Computed values

compound, symmetry, experiment, method, volume [Å³ per atom]
PuTiF6, P-1, -, r²SCAN+U, 16
ScIn2I5, Cm, -, r²SCAN+rVV10, 41
WNiRhPt, I-4m2, -, r2SCAN, 14
MgGa8, I4/mmm, -, r2SCAN, 18
MgAl2SnO6, R3, -, r2SCAN, 10
HfZrRh4Zn2, P4/mmm, -, r2SCAN, 15
Mn3P, Cmcm, Mn3P (I-4): volume 12.13 Å³/atom (diffraction), r2SCAN, 13
Tl2TiCl5F, I4mm, -, r²SCAN+rVV10, 25
LiBi2IrO6, P21/c, -, r2SCAN, 13
YNi2Sb, P63/mmc, -, r2SCAN, 17
MgMn5O9F, P1, -, r²SCAN+U, 12
Hf3C2Sb, P63/mmc, -, r2SCAN, 16
C10H12BrNO2, P21, -, r²SCAN+rVV10, 10
AcTeF, P-6m2, -, r²SCAN+rVV10, 26
Zr2Pt9Ga, P4/mmm, -, r2SCAN, 16
Cu2TeBr6, R-3, -, r²SCAN+rVV10, 28